Simulation summary

When hexagonal gallium(III) nitride (+1.2% [1-100] uniaxial strain) is calculated with optB88-vdW (remark: without LO-TO splitting), the highest Γ-point phonon frequency is 651 1/cm. Measurements on unstrained GaN (P63mc) find a highest zone-centre phonon of 692 cm⁻¹ (300 K, inelastic x-ray scattering).
We ran PBEsol on cadmium zinc selenide (CdZnSe2) (R3m, #160) (remark: without LO-TO splitting) and found that its highest Γ-point phonon frequency is 211 1/cm.